Calculated properties

In the lab, Ba2YGaTe5 (Cmc21) shows a band gap of 1.08 eV (powder, diffuse reflectance). Calculations on the barium yttrium gallium telluride Ba2YGaTe5 (space group Cmc2_1) with hybrid DFT (HSE06) yield a calculated lowest direct bandgap of 1.08 eV and a calculated energy gap including spin-orbit interaction of 0.82 eV.
With hybrid DFT (HSE06), we obtain for Cd3Te2S (space group Imm2) a calculated lowest direct bandgap of 1.42 eV.
Calculations on AlFeCa2PO3 (space group P4/nmm) with hybrid DFT (HSE06) yield a calculated lowest direct bandgap of 1.08 eV.
In the lab, W2ZnLa2Ba2O12 (R-3) shows a band gap of 3.75 eV (powder, diffuse reflectance). With hybrid DFT (HSE06), we obtain for W2ZnLa2Ba2O12 (space group R-3) a calculated lowest direct bandgap of 4.75 eV.
Calculations on Ga4Se3S (space group P21/m) with hybrid DFT (HSE06) yield a calculated lowest direct bandgap of 2.01 eV.
With hybrid DFT (HSE06), we obtain for the copper mercury aluminum sulfide CuHg2AlS4 (space group I-4) a calculated lowest direct bandgap of 1.38 eV, a calculated energy gap including spin-orbit interaction of 1.37 eV, a volumetric mass density of 5.86 g cm⁻³ and an E_hull (compound itself excluded from the hull) of 7 meV per atom.
With hybrid DFT (HSE06), we obtain for ordered Hg0.25Zn0.75Te (space group Pmn2_1) a calculated lowest direct bandgap of 1.65 eV.
With r2SCANh, we obtain for HgAg2GeTeS3 (space group Cm) a calculated lowest direct bandgap of 0.89 eV, a calculated energy gap including spin-orbit interaction of 0.80 eV, a volumetric mass density of 5.94 g cm⁻³ and an E_hull (compound itself excluded from the hull) of 39 meV per atom.
With DFT (r2SCAN), we obtain for the magnesium vanadium oxide MgVO3 (space group Cmcm) a calculated lowest direct bandgap of 1.91 eV.
With hybrid DFT (HSE06), we obtain for the barium indium telluride BaIn2Te4 (space group Cccm) a calculated lowest direct bandgap of 1.84 eV.
With r2SCAN+U, we obtain for the lithium iron chromium oxide Li3Fe5Cr10O24 (space group Cm) a calculated lowest direct bandgap of 1.77 eV.
With hybrid DFT (HSE06), we obtain for TaNbO4 (space group C2/m) a calculated lowest direct bandgap of 1.47 eV and a volumetric mass density of 6.93 g cm⁻³.
With hybrid DFT (HSE06), we obtain for HoBr2F (space group P63/mmc) (remark: 4f levels left out) a calculated lowest direct bandgap of 5.06 eV.
With hybrid DFT (HSE06), we obtain for ordered Mg0.25Hg0.75S (space group I-42m) a calculated lowest direct bandgap of 1.37 eV.
With hybrid DFT (HSE06), we obtain for the magnesium hafnium oxide MgHf4O9 (space group C2/m) a calculated lowest direct bandgap of 5.28 eV and a calculated energy gap including spin-orbit interaction of 5.28 eV.
With hybrid DFT (HSE06), we obtain for Ca3SnTe4 (space group P4/mmm) a calculated lowest direct bandgap of 1.00 eV.
With hybrid DFT (HSE06), we obtain for the yttrium indium selenide Y3InSe6 (space group Cmc2_1) a calculated lowest direct bandgap of 2.49 eV and a calculated energy gap including spin-orbit interaction of 2.28 eV.
With r2SCAN+rVV10, we obtain for Mg2CdZn2Te5 (space group C2) a calculated lowest direct bandgap of 2.15 eV.
With r2SCANh, we obtain for MgBe2N2 (space group P-3m1) a calculated lowest direct bandgap of 6.67 eV, a volumetric mass density of 3.11 g cm⁻³ and an E_hull (compound itself excluded from the hull) of -97 meV per atom.
Calculations on Lu2(CN2)3 (lutetium carbodiimide) (space group R32) with hybrid DFT (HSE06) yield a calculated lowest direct bandgap of 5.03 eV, a volumetric mass density of 4.61 g cm⁻³ and an E_hull (compound itself excluded from the hull) of 46 meV per atom.
Calculations on Tl3AsSe4 (space group Pnma) with hybrid DFT (HSE06) yield a calculated lowest direct bandgap of 1.63 eV.
As measured, SnS2 (CdI2 type, P-3m1) has a smallest direct gap of 2.88 eV (single crystal, forbidden direct transitions, optical absorption). As measured, SnS2 (hexagonal, P-3m1) has a density of 4.5 g/cm³. Calculations on SnS2 (tin disulfide) (space group P2_1/c) with HSE06+D3 yield a calculated lowest direct bandgap of 2.87 eV, a volumetric mass density of 3.80 g cm⁻³ and an E_hull (compound itself excluded from the hull) of 149 meV per atom.
Calculations on ScSbSe3 (space group R3m) with hybrid DFT (HSE06) yield a calculated lowest direct bandgap of 1.24 eV.
With hybrid DFT (HSE06), we obtain for Y2O2(CN2) (yttrium oxycyanamide) (space group P-3m1) a calculated lowest direct bandgap of 5.20 eV.